Calculated properties

At the PBEsol+DMFT level, TiMn₃Ir₂Al₂ (P4̄m2) shows a largest lasting magnetic moment of any d shell in the paramagnetic regime of 2.708 μB and a max. d-shell μ_inst of 3.061 μB. As measured, MgO (Fm-3m) has a band gap of 7.83 eV (rock salt). At the HSE06 level, MgO shows a calculated E_gap of 6.59 eV. According to r2SCAN+SOC, a HT-TiPtGe(010) slab (7.7 Å film) has a calculated E_gap of 0.00 eV. According to r2SCAN, an ordered Ga₀.₂₅Al₀.₇₅P₀.₂₅Sb₀.₇₅(112̄0) slab (R3m) (6.4 Å film) has a CBM depth below vacuum of 4.86 eV. At the AM05 level, a neutral sulfur vacancy defect (site 2 of 3) in CdZn₅S₃Se₃ (R3) (24-atom cell, from the pure elements) (remark: doubtful: it includes the strain energy of another functional's geometry) shows a formation energy of 3.56 eV. According to r2SCAN+SOC, lanthanum at the calcium position in CaPd₄P₂ (P4₂/mnm) (25% La) has a mean density of states in a window of roughly ±0.4 eV centred on E_F of 0.511 states/eV per atom. At the HSE06 level, an In₂AlAsSb₂(100) slab (I4̄m2) (4.4 Å film) shows an IP of 5.25 eV. According to PBEsol, platinum at the nickel position (12-fold site) in CeNi₉Si₂ (I4₁/amd) (1 in 18) has a ΔE_sub of -0.52 eV. According to PBEsol, Zr₂Co₂Al (P4/mbm) has a lowest ω_opt(Γ) (< 0 if imaginary) of 82.50 cm⁻¹. According to r2SCAN, a neutral manganese antisite on the copper site in MnCu₂Ga (P4/mmm) (32-atom cell, from the pure elements) has a formation energy of 0.13 eV. At the LDA level, PbGe₂Se₃ (Cmcm) shows a mean density of states in a window of roughly ±0.4 eV centred on E_F of 0.208 states/eV per atom. At the DD-r2SCANH level, NaZnCdInS₄ (Cm) shows a calculated E_gap of 2.85 eV. At the HSE06 level, Lu substituting for Sb (site 1 of 2) in GeSb2Te4 (R3m) (1 in 8) shows a calculated largest eigenvalue gap in the neighborhood of the Fermi level of 0.498 eV and a calculated electronic gap between occupied and empty levels of 0.498 eV. At the SevenNet-0 (machine-learned potential) level, a neutral germanium vacancy defect in AgCuHgGeSe₄ (I4̄) (32-atom cell, from the pure elements) shows a formation energy of 1.98 eV. At the AM05 level, neutral interstitial carbon in CoAl₄ (I4/mmm) (25-atom cell) shows a mean density of states in a window of roughly ±0.4 eV centred on E_F of 0.415 states/eV per atom. In the lab, HgS (phase not stated) shows an ionisation energy of 5.9 eV (photoelectric threshold). According to r2SCAN+D3(BJ), a HgS(001) slab (P4₂/mnm) (12.5 Å film) has an IP of 5.88 eV. According to r2SCAN, Cu₃AgNb₄O₁₂ (P1) (remark: doubtful) has a hole conductivity effective mass (directional harmonic mean) of 2.626 mₑ. At the mTASK level, Cs2I3BrF2 (I4mm) shows an average electron effective mass of 0.64 mₑ. According to r2SCAN+D3(BJ), an atomically thin sheet of NaCN₄H₃O (Pmma) (2 layers) has a CBM depth below vacuum of 1.93 eV. According to r2SCAN-L, a CoRhAs₂(010) slab (P2₁/m) (3.5 Å film) (remark: doubtful) has a mean density of states in a window of roughly ±0.2 eV centred on E_F of 0.625 states/eV per atom. According to HSE06, HfTiMnRh (P4mm) has a mean density of states in a window of roughly ±0.4 eV centred on E_F of 0.201 states/eV per atom. At the HSE06 level, ordered Ta₁.₅Nb₁.₅B₄ (P1̄) shows a volume of 10.3 Å³/atom. At the MACE-MPA-0 (machine-learned potential) level, ordered Hf₀.₅Ti₁.₅NiSi₂ (Amm2) shows a G_VRH of 86.23 GPa, a Hill-averaged Young's modulus of 219.8 GPa, a largest normal-mode wavenumber at the simulation cell's Brillouin-zone center of 400.9 cm⁻¹, a Ti₂NiSi₂–Hf₂NiSi₂ mixing energy (P4/mbm endmembers as reference) of 1.327 meV per atom, a ν_VRH of 0.274 and a polycrystalline longitudinal sound velocity of 6.575 km s⁻¹. At the PET-OMat-S+D3(BJ) (machine-learned potential) level, an atomically thin sheet of ZrF₄ (Ccce) (3 layers) shows a cleavage energy of 0.26 J/m². At the r2SCAN level, a Zr₈Sn(110) slab (I4/mmm) (20.4 Å film) shows an avg. NN distance r_NN of 3.110 angstrom, a slab thickness between the outermost nuclei of 18.16 angstrom and a shortest nearest-neighbor distance of 3.043 angstrom. At the r2SCAN level, a Zr₂ZnN(112̄0) slab (R3̄m) (8.1 Å film) shows a surface energy σ of 1.93 J/m². According to r2SCAN, a neutral Ir-on-In antisite in ZrIr2In (P4/mmm) (32-atom cell) has an average nearest-neighbor outward relaxation at the defect site of -0.070 angstrom and a maximum displacement of a host atom from its unrelaxed position of 0.188 angstrom. According to PET-MAD-S 1.6+D3(BJ) (machine-learned potential), CdZn₂SSe₂ (I4̄m2) has a ΔH_f of -0.86 eV per atom. At the MACE-MPA-0 (machine-learned potential) level, TiVC (I4̄m2) shows a c44 of 64.02 GPa, a ν_VRH of 0.325, a polycrystalline longitudinal sound velocity of 7.112 km s⁻¹, a transverse elastic wave velocity in the polycrystal of 3.626 km s⁻¹ and a Debye temperature from elastic constants of 526.9 K. According to HSE06, ordered Mo₀.₅W₀.₅Rh₂ (P1̄) has a calculated E_gap of 0.00 eV. At the PET-OMat-S (machine-learned potential) level, Zr2Ru3NiSi3 (Amm2) shows a volume of 15.0 Å³/atom. According to MEAM (force field), the (11-20) surface of Co5Pd3 (P3m1) (6.5 Å film) has a surface energy σ of 1.99 J/m².